hybrid DFT (HSE06) predicts that the (112̄0) face of Ag2 Al1 Cu1 Sc4 (space group R3̄m, #166) (film thickness 7.1 Å) has a calculated VBM–CBM gap of 0.00 eV. hybrid DFT (HSE06) gives the (0001) face of Ni3 Rh2 (space group R3̄m, #166) (film thickness 10.3 Å) a calculated VBM–CBM gap of 0.00 eV. hybrid DFT (HSE06) gives Co1 Os1 V2 (space group P4/mmm, #123) a calculated VBM–CBM gap of 0.00 eV. DFT-PBEsol predicts that Cr1 Mn1 V4 (space group P4/mmm, #123) has a calculated VBM–CBM gap of 0.00 eV. hybrid DFT (HSE06) predicts that the (1 1 0) face of Hf3 Se4 (space group C2/m, #12) (film thickness 13.7 Å) has a calculated VBM–CBM gap of 0.00 eV. Experimentally, Ga0.5In0.5As (alloy, F-43m) has a band gap of 0.72 eV (polycrystal, 300 K, direct, n = 5e16 to 2.5e18 cm-3, photoconductivity). DFT (r2SCAN) gives GaInAs2 (space group Pmc21) a calculated VBM–CBM gap of 0.34 eV. SOGGA predicts that the (11-20) surface of Mg2CdHgTe4 (space group P3m1) (6.9 Å film) has a calculated VBM–CBM gap of 1.81 eV. r2SCAN0 gives As4 Ga2 Sr3 (space group C2/c, #15) a calculated VBM–CBM gap of 2.18 eV. DFT (r2SCAN) predicts that the (1 1 0) face of Cu1 Hf1 Zr2 (space group P4/mmm, #123) (film thickness 11.1 Å) has a calculated VBM–CBM gap of 0.00 eV. hybrid DFT (HSE06) predicts that Ag1 Ba1 Cu1 S2 (space group Cmme, #67) has a calculated VBM–CBM gap of 2.10 eV. HSE03 gives a two-dimensional (2D) nanosheet of As1 Se2 (space group C2, #5) (2 layers thick) a calculated VBM–CBM gap of 2.10 eV. hybrid DFT (HSE06) predicts that the (0 1 0) face of ordered Mg₀.₅Cd₀.₂₅Zn₀.₂₅Se (space group Cm, #8) (film thickness 6.3 Å) has a calculated VBM–CBM gap of 3.24 eV. hybrid DFT (HSE06) gives a (001)-oriented film of In2 Se1 (thickness ≈ 9 Å, Tl substituted for the outermost In) a calculated VBM–CBM gap of 0.00 eV. DFT (r2SCAN) gives Al2 As1 B2 P3 (space group P3m1, #156) a calculated VBM–CBM gap of 0.33 eV. hybrid DFT (HSE06) gives the (1 1 0) face of Fe4 Mg1 Rh5 (space group P4/mmm, #123) (film thickness 8.4 Å) a calculated VBM–CBM gap of 0.00 eV. hybrid DFT (HSE06) predicts that a (110)-oriented film of ordered Hf₀.₅Zr₀.₅Ag (roughly 7 angstroms thick) has a calculated VBM–CBM gap of 0.00 eV. r2SCAN+SOC predicts that the (1 0 0) face of In1 Mg2 Sn1 Sr1 (space group I4mm, #107) (film thickness 9.3 Å) has a calculated VBM–CBM gap of 0.00 eV. hybrid DFT (HSE06) gives a (110)-oriented film of N1 Rh1 Zr3 (thickness ≈ 9 Å, indices referred to the ordered cell) a calculated VBM–CBM gap of 0.00 eV. hybrid DFT (HSE06) predicts that Mo10 Ta2 Ti3 W1 (space group Pmmm, #47) has a calculated VBM–CBM gap of 0.00 eV. hybrid DFT (HSE06) gives the (112̄0) face of F1 Se1 Y1 (space group P6₃/mmc, #194) (film thickness 5.9 Å) a calculated VBM–CBM gap of 3.14 eV. r2SCAN0 predicts that SrCaCo4Ga4 (space group F222) (remark: doubtful) has a calculated VBM–CBM gap of 0.98 eV. BEEF-vdW gives the (1 1 0) face of Ru1 Sc2 Zn2 (space group I4/mmm, #139) (film thickness 9.1 Å) a calculated VBM–CBM gap of 0.00 eV. DFT-PBEsol predicts that the (101̄0) face of Ca1 Mg1 Sc2 Zn4 (space group R3̄m, #166) (film thickness 6.8 Å) has a calculated VBM–CBM gap of 0.00 eV. hybrid DFT (HSE06) predicts that the (11-20) surface of PdNiCu2 (space group R-3m) (3.9 Å film) has a calculated VBM–CBM gap of 0.00 eV. BEEF-vdW predicts that the (0 1 0) face of Ag1 Mo6 (space group Fmmm, #69) (film thickness 11.0 Å) has a calculated VBM–CBM gap of 0.00 eV. DFT (r2SCAN) predicts that the (1 1 0) face of Ca4 La1 Se5 (space group I4/mmm, #139) (film thickness 8.9 Å) has a calculated VBM–CBM gap of 0.00 eV. MS0 gives Ba1 Ga1 Mg1 Sn2 (space group I4̄m2, #119) a calculated VBM–CBM gap of 0.00 eV. hybrid DFT (HSE06) predicts that the (100) surface of BaRu2O6 (space group Pbam) (6.0 Å film) has a calculated VBM–CBM gap of 0.00 eV. hybrid DFT (HSE06) predicts that Ni2 Te2 Y7 (space group Imm2, #44) has a calculated VBM–CBM gap of 0.00 eV. DFT-PBEsol gives Au5 W1 Zn2 (space group Fmmm, #69) a calculated VBM–CBM gap of 0.00 eV. DFT (r2SCAN) predicts that the (1 1 0) face of Cd2 O1 S1 (space group Cmc2₁, #36) (film thickness 10.5 Å) (remark: doubtful: the cells may differ in a second way, such as a distortion that only some of them made, so their differences needn't come from the stated change) has a calculated VBM–CBM gap of 1.06 eV. As measured, TiFe2Si (full Heusler L2_1, Fm-3m) has a band gap of 0.4 eV (film, 300 K, optical absorption). BEEF-vdW predicts that full-Heusler TiFe₂Si has a calculated VBM–CBM gap of 0.40 eV.